* RhPoBr (space group C2/m), 2D sheet, 3 ML: HSE06+D3 theoretical direct gap Eg,dir 1.703 eV
* AlTaN2 (11-20) surface (space group P3m1), thickness t = 6.2 Å: TASK theoretical direct gap Eg,dir 1.016 eV
* ZnTe (space group Pmmn), (010) surface, 19.8 Å film: PBEsol theoretical direct gap Eg,dir 1.435 eV [measured: bulk ZnTe (F-43m): band gap 2.26 eV (bulk)]
* GaCdCuS3 (010) surface (space group Cm), thickness t = 3.8 Å: HSE12s theoretical direct gap Eg,dir 2.962 eV
* KGeO6I (11-20) surface (space group P312), thickness t = 5.0 Å: TM theoretical direct gap Eg,dir 1.727 eV
* ZrSn2S6 (space group P-31m), sheet, 2 layers: GW (G0W0@PBE) theoretical direct gap Eg,dir 2.186 eV
* SrBaNCl (space group R3m): optB86b-vdW theoretical direct gap Eg,dir 1.574 eV
* B4P3As (11-20) surface (space group P3m1), thickness t = 4.8 Å: LDA theoretical direct gap Eg,dir 0.476 eV
* HgGeSe (space group P3m1), (11-20) surface, 5.9 Å film: HSE06 theoretical direct gap Eg,dir 0.868 eV
* B5P2AsSb2 (010) surface (space group Imm2), thickness t = 6.8 Å: HSE06 theoretical direct gap Eg,dir 1.304 eV
* InGa3Al2N6 (space group C2), (100) surface, 4.8 Å film: PBEsol theoretical direct gap Eg,dir 1.278 eV
* Sr5O4 (001) surface (space group I4/m), thickness t = 10.4 Å: HSE06 theoretical direct gap Eg,dir 0.802 eV
* InSnAgSe3 (space group Cmcm): HISS theoretical direct gap Eg,dir 1.604 eV, hole effective mass (harmonic mean over directions) 0.422 m_0
* SnAuScS2Se (space group Cmcm): r²SCAN+SOC theoretical direct gap Eg,dir 1.271 eV
* VRbCl6 (010) surface (space group C2/m), thickness t = 17.2 Å: PBEsol theoretical direct gap Eg,dir 0.804 eV
* SnAg2SSe2 (010) surface (space group Cmc21), thickness t = 10.9 Å: rMS-RPBEl theoretical direct gap Eg,dir 0.780 eV
* Cu2GeSTe2 (space group Imm2), (100) surface, 4.2 Å film: PBEsol theoretical direct gap Eg,dir 0.700 eV
* Cs3Rb2I5, (100) film, about 8 Å thick ({211} on the underlying cubic axes), with Tl for the outermost Cs: HSE06 theoretical direct gap Eg,dir 2.995 eV
* Hg2Cd3SeTe4 (11-20) surface (space group R3m), thickness t = 4.5 Å: r²SCAN+D3(BJ)-ATM theoretical direct gap Eg,dir 1.981 eV
* Ga5N2P2Sb (11-20) surface (space group R3m), thickness t = 3.6 Å: HISS+SOC theoretical direct gap Eg,dir 2.777 eV
* YScCTe (space group P63mc), (11-20) surface, 3.7 Å film: HSE06 theoretical direct gap Eg,dir 2.323 eV
* RhAsTe (001) surface (space group P213), thickness t = 15.4 Å: HSEsol theoretical direct gap Eg,dir 0.728 eV
* AgYSrSe3 (space group P21/m): TASK theoretical direct gap Eg,dir 1.881 eV
* AgCsSe4 (space group P212121): HSE06 theoretical direct gap Eg,dir 2.064 eV [measured: band gap 1.63 eV (optical diffuse reflectance)]